First-principles data

When BaSnO₂Se (space group P4/mmm) is calculated with PBE+D3(BJ), the density of states at the Fermi level is 0.205 states/eV per atom.

We ran PBE on a sheet of MoO2 and found that its mean in-plane Young's modulus of the sheet is 202.0 N/m.

When WPt₃Si₄ (space group Pm) is calculated with r2SCAN, the formation energy is -0.51 eV per atom.

When PtCo₂NiSi₄ (space group Pm) is calculated with PET-OMat-S (machine-learned potential), the formation energy is -0.54 eV per atom.

When Pt₂PdNiSi₄ (space group Pm) is calculated with PET-OMat-S (machine-learned potential), the volume is 14.5 Å³ per atom.

We ran PBE on Al2O3 (space group P61) and found that its volume is 12.5 Å³ per atom. Experimentally, Al2O3 (R-3c) has a volume of 8.50 Å³/atom (diffraction).

When Rb₃Sb₂Cl₉ (space group P321) (fixed Cs₃Sb₂Cl₉ cell) is calculated with PBEsol, the mean distance to the nearest neighbour is 2.756 Å and the mean distance from the Rb site to its 12 nearest neighbours is 3.782 Å.

When Li₂PdO₂ (space group Immm) (uniaxially strained by -2.25% along [010], zero transverse strain) is calculated with GW (G₀W₀@PBEsol), the calculated band gap is 2.94 eV.

We ran PET-OMAD-S (machine-learned potential) on RhHgPb₄ (space group I422) (-0.75% [100] uniaxial strain) and found that its energy relative to the unstrained cell is 0.218 meV/atom and its uniaxial stress, positive in tension is -0.372 GPa.

We ran optB88-vdW on dicalcium ruthenate (space group Cmce) and found that its density of states within about 0.4 eV of the Fermi level is 0.423 states/eV per atom, its spin polarisation near the Fermi level is -16.51 % and its largest spin moment on one atom is 0.979 μB. When Ca2RuO4 (Pbca) is measured, the ordered moment is 1.3 μB (for Ru, by neutron diffraction, on a powder).

When SrAg₂O₂ (space group I4₁/amd) is calculated with PBEsol, the volume is 16.3 Å³ per atom.

We ran PBEsol on an isolated sheet of SnCrTe₃ and found that its electron affinity is 4.68 eV.

We ran LDA on Mg2STe (space group P3m1) and found that its calculated band gap is 1.43 eV.

When MgZn₂O₃ (space group Imm2) is calculated with PBE, the longest distance from O to its first shell of neighbours is 2.010 Å.

When SiGe (space group Pmm2) is calculated with GFN1-xTB (tight binding), the shear modulus (Hill average) is 39.83 GPa, the Young's modulus (Hill average) is 102.0 GPa, the Poisson's ratio (Hill average) is 0.281, the Vickers hardness (empirical estimate) is 6.015 GPa and the longitudinal speed of sound in a polycrystal is 6.008 km/s.

When Al₃PAsSb (space group Imm2) is calculated with PET-MAD-S 1.6+D3(BJ) (machine-learned potential), the lowest optical phonon at the zone centre (negative if imaginary) is 75.23 cm⁻¹.